HSE predicts that NbOBrCl (C2) has a theoretical least direct gap of 1.93 eV. HSE predicts that tetragonal MgSr2TeO6 has a theoretical least direct gap of 4.72 eV, a density of 5.66 g/cm³ and an energy above competing phases of -51 meV/atom. HSE predicts that W2ScLuN6 (R3) has a theoretical least direct gap of 2.56 eV and a theoretical band gap with spin-orbit coupling of 2.29 eV. HSE predicts that RbTa(BO3)2 (R-3) has a theoretical least direct gap of 4.60 eV. HSE predicts that HgSrS2 (R-3m) has a theoretical least direct gap of 3.83 eV, a density of 4.27 g/cm³ and an energy above competing phases of 36 meV/atom. HSE gives Sc2Se3 (Fddd) a theoretical least direct gap of 1.48 eV, a density of 4.48 g/cm³ and an energy above competing phases of -120 meV/atom. Experiment gives it a band gap of 2.13 eV and a density of 4.55 g/cm³ (Sc2S3 type, orthorhombic, 298 K). HSE predicts that ZnAl2Te4 (I-4) has a theoretical least direct gap of 2.53 eV. r2SCAN+U gives CrF2 (P21/c) a theoretical least direct gap of 2.02 eV. HSE gives W2YLiO8 (P2/c) a theoretical least direct gap of 5.23 eV. r²SCAN predicts that SnTiCa2O6 (R3) has a theoretical least direct gap of 3.80 eV. HSE06+D3 gives NH4GaBr4 (I4_1/a) a theoretical least direct gap of 4.51 eV and a density of 3.34 g/cm³. HSE predicts that Li2K2SiSe4 (C222) has a theoretical least direct gap of 3.06 eV. HSE gives CsBO(OH)2 (P4bm) a theoretical least direct gap of 6.95 eV. optB86b-vdW predicts that InO(OH) (Pmn21) has a theoretical least direct gap of 1.91 eV. Experiment gives InO(OH) (Pmn21) an optical gap of 3.7 eV (at an unstated temperature, by diffuse reflectance, on a powder). HSE gives ordered LaGa0.5Al0.5O3 (R-3) a theoretical least direct gap of 5.84 eV. HSE predicts that GaAlN2 (P3m1) has a theoretical least direct gap of 4.25 eV. HSE06+D3 gives SnAl2As2 (Pnma) a theoretical least direct gap of 0.63 eV, a density of 4.42 g/cm³ and an energy above competing phases of 100 meV/atom. HSE predicts that KGe5P7 (Pmc21) has a theoretical least direct gap of 2.24 eV. HSE gives RhPS (Pca2_1) a theoretical least direct gap of 2.52 eV. HSE gives SrHF (P4_2/mmc) a theoretical least direct gap of 3.92 eV. HSE06+D3 predicts that HfCd2Cl6 (P-1) has a theoretical least direct gap of 2.71 eV and a density of 4.50 g/cm³. vdW-DF-cx predicts that ZrInNaBr6 (R3) has a theoretical least direct gap of 2.13 eV. HSE predicts that LiBeSb (F-43m) has a theoretical least direct gap of 2.61 eV and a density of 4.56 g/cm³. r²SCAN predicts that SnGa2BaSe6 (P1) has a theoretical least direct gap of 2.09 eV. In experiments on SnGa2BaSe6 (trigonal, R3), the band gap is 1.95 eV.